| Crystal | Symmetry | System | Method | Remark | Result | observed |
|---|---|---|---|---|---|---|
| Ta5Pd2 | I4/mmm | - | LAK | doubtful: it includes the strain energy of another functional's geometry | enthalpy of formation -0.16 eV atom⁻¹ | - |
| Cs2Sb2OTe3 | P1 | - | r²SCAN | - | CBM effective mass 1.23 mₑ | - |
| Nb3Co2Cu | P-3m1 | +2% uniaxial deformation along [11-20] | r²SCAN | without LO-TO splitting | highest phonon wavenumber at q = 0 (without LO–TO splitting) 259 cm⁻¹ | - |
| CaAg2SiS4 | I222 | - | MACE-MPA-0 (machine-learned potential) | - | bulk modulus K 46 GPa | - |
| BaY2ZnSe5 | I4/mcm | - | GGA-PBEsol | - | m_h* (harmonic average over directions) 0.518 mₑ; G_VRH 28.67 GPa; VRH Young's modulus 74.24 GPa; C11 91.01 GPa; C12 46.50 GPa | - |
| Li6InSn | P-6m2 | keeping the Mg6InSn lattice | HSE | - | calculated bandgap 0.00 eV | - |
| CdCoSnSe4 | I-4 | - | GGA-PBEsol | not the ground state | C44 22.67 GPa; largest local magnetic moment (spin contribution) 2.092 μ_B; ν_H 0.278; isotropic aggregate V_P 3.063 km/s; transverse acoustic velocity v_T in polycrystalline form 1.700 km/s; elastic-constant Debye temperature T_D 190.2 K | - |
| Ba2InAl3 | Cm | - | GGA-PBEsol | - | bulk modulus K 39 GPa | - |
| AlNbO4 | I41md | - | WC | - | calculated bandgap 2.15 eV | - |
| BeZnTe2 | R3m | +4.5% biaxial strain in (0001), no Poisson relaxation | LDA | - | elastic strain energy 39.17 meV atom⁻¹; mean in-plane normal stress in the tension-positive convention 5.269 GPa | - |
| CaMgW2O8 | I-4 | - | HSE | - | calculated bandgap 4.71 eV | - |
| BaAgP | P63/mmc | - | r²SCAN | - | mean atomic volume 26.1 Å³ per atom | volume = 25.76 Å³/atom (diffraction) |